First-principles data

crystal & symmetry & system & theory & result & measured \\
\hline
Ca$_4$Ga$_2$As$_2$S$_3$ & No. 164 & - & r2SCAN & calculated smallest valence-to-conduction band separation at the same k-point 1.62 eV & - \\
Hf$_2$InC MAX phase & - & - & linear response in PBEsol & electron-phonon interaction constant λ 0.16 & - \\
NbZn$_2$Ga & No. 123 & - & phonons alone in PBEsol, at 300 K & 300 K mean free path of conduction electrons 25.2 nm & - \\
Li$_4$Y$_3$Pd$_4$Sb$_4$ & No. 215 & - & a learned potential, quasi-harmonic to first order, on a structure that the potential relaxed and DFT didn't & orientationally averaged coefficient of linear thermal expansion α at 300 K from a machine-learned interatomic potential 13.2 ppm/°C; MLIP-predicted mean CLTE, 300 K to 1000 K 13.9 ppm/°C; average Grüneisen parameter at 300 K from a machine-learning potential 1.69; α$_V$ K$_T$ (300 K, ML potential) 3.37 MPa/K; lattice thermal expansion coefficient (1/a)(da/dT) at 300 K with an ML potential 13.2 ppm/°C; MLIP-predicted axial thermal expansion coefficient α$_b$ at 300 K 13.2 ppm/°C & - \\
w-AlN & - & - & r2SCAN & calculated energy band gap 4.93 eV & band gap = 6.2 eV (2H, direct) \\
Ag2ZnI4 & Pmn21 & - & r2SCAN & calculated energy band gap 2.61 eV & - \\
IO$_3$ & No. 148 & - & r2SCAN & enthalpy of formation 0.01 eV/atom & - \\
CsAcGeTe$_4$ & No. 4 & - & r²SCAN+rVV10 & net magnetic moment μ 0.00 Bohr magnetons per atom & - \\
PdTlSb & No. 198 & - & r2SCAN & net magnetic moment μ 0.00 Bohr magnetons per atom & - \\
LaP$_3$O$_9$ & No. 14 & - & r2SCAN & enthalpy of formation -2.72 eV/atom & - \\
ZnBe$_2$I$_4$Br$_2$ & No. 72 & - & rev-vdW-DF2 & calculated smallest valence-to-conduction band separation at the same k-point 3.12 eV & - \\
BiCdO$_2$I & No. 63 & - & r²SCAN+rVV10 & enthalpy of formation -1.16 eV/atom & - \\
LiMgCd & No. 62 & - & r2SCAN & calculated energy band gap 0.00 eV & - \\
halite (NaCl) & - & - & r²SCAN+rVV10 & static ε$_r$ 5.2 & static permittivity = 6.12 (298 K, DC) \\
LiPrHoAl & No. 216 & - & PBEsol, quasi-harmonic to first order & α$_L$ (directional mean, 300 K, PBEsol) 11.4 ppm/°C; mean linear CTE (300–1000 K, PBEsol) 12.2 ppm/°C; PBEsol Grüneisen parameter γ at 300 K 0.99 & - \\
Rb$_2$HgO$_2$ & No. 139 & - & r2SCAN & mean atomic volume 24.4 Å³/atom & volume = 24.39 Å³/atom (diffraction) \\
ErSc3O6 & R3 & - & r2SCAN & mean atomic volume 12.2 Å³/atom & - \\
TlO(OH) & No. 160 & - & r²SCAN+rVV10 & enthalpy of formation -0.89 eV/atom & - \\
Te$_3$Cl$_2$ & No. 14 & - & r²SCAN+D4 & crystal density 4.79 g/cc; energy above the convex hull of competing phases -18 meV per atom & density = 4.98 g/cm³ (single crystal, X-ray density, X-ray diffraction) \\
ScAlCO & No. 166 & gap: HSE06, wavelength: 589, thickness: 500 & r2SCAN & calculated E$_P$ at the smallest direct gap 0.07 eV & - \\
Sr3Sn2GeTe6 & Pm & gap: HSE06, wavelength: 589, thickness: 500 & an independent-particle absorption spectrum (r²SCAN, shifted to HSE06's gap) & calculated absorption onset relative to the band gap 0.01 eV; polarization anisotropy of the absorption onset 0.26 eV; abs. coeff. (589 nm) 41.45 per μm; maximum theoretical power conversion efficiency (PCE) of a solar absorber layer 500 nm thick 32.4 %; refractive index at 589 nm 4.46; birefringence at a wavelength of 589 nm 0.626 & - \\
YRu2P2 & I4/mmm & - & PBEsol & mean atomic volume 15.2 Å³/atom & - \\
In$_2$NbMoS$_4$ & No. 187 & wavelength: 633, thickness: 10 & r2SCAN & minimum principal-axis plasma energy ħω_p,min 0.37 eV; energy width ΔE of the transparent range above the lowest plasmon resonance 0.00 eV; reflectivity at 633 nm 24 %; plasmonic quality factor −ε$_1$/ε$_2$ at 633 nm 0.00; L* 65; redness (a*) -4 & - \\
BeAs & No. 216 & - & r²SCAN+rVV10, for the best-conducting or the mean polarisation & ħω_p of the lowest plasmon (most conductive polarisation or polarisation average) 3.43 eV & - \\